Simulation summary

Crystal  Symmetry  Case  Functional  Remark  Average volume per atom [A^3/atom]  measured
Nd2CoO4  I4/mmm  -  PBE  -  12.7  -
Fe4AsP  P4mm  -2.4% biaxial strain in the (001) plane  SevenNet-0 (machine-learned potential)  -  11.7  -
9R Li  -  uniaxial [0001] strain of +2%  PET-MAD-S 1.6 (machine-learned potential)  -  21.4  unstrained Li (R-3m): volume 21.06 Å³/atom (20 K, diffraction)
B2AsSb  P-4m2  -2% biaxial strain in the (001) plane  r2SCAN  -  15.4  -
3C-SiC  F-43m  +1% biaxial strain in the (001) plane  PET-OMat-S (machine-learned potential)  -  10.6  unstrained SiC (F-43m): volume 10.35 Å³/atom (diffraction)
Sn8AuSb  C222, no. 21  at 4 GPa  r2SCAN  -  25.8  -
HfSc2SrO6  R32, no. 155  -  r2SCAN  -  12.7  -
WVN2  P4/mmm, no. 123  -  PBE  -  9.7  -
TaLiO3  C2/c, no. 15  -  PBE  -  12.4  TaLiO3 (R3c): volume 10.56 Å³/atom (diffraction)
HfTaCN  P3m1, no. 156  -  PET-OMat-S (machine-learned potential)  -  11.8  -
Al2GaPAs2  I-4m2, no. 119  biaxially strained by +2% in the (001) plane  PET-OMAD-S (machine-learned potential)  -  22.4  -
AuLi2Ge  F-43m, no. 216  uniaxial [001] strain of +0.8%  PBEsol  -  14.5  unstrained AuLi2Ge (F-43m): volume 14.68 Å³/atom (diffraction)
Nb2LiCsO6  P4/mmm, no. 123  -  r2SCAN  -  13.1  -
Cd3Zn3Se2Te4  P3m1  +1% uniaxial strain along [1-100]  PBE  -  30.6  -
WNiO4  P2/c, no. 13  uniaxial [100] strain of +3%  SevenNet-l3i5 (machine-learned potential)  not the ground state  11.4  unstrained WNiO4 (P2/c): volume 10.65 Å³/atom (diffraction)
Na2O  Pnma, no. 62  -  MACE-MPA-0 (machine-learned potential)  -  13.8  Na2O (Fm-3m): volume 14.25 Å³/atom (diffraction)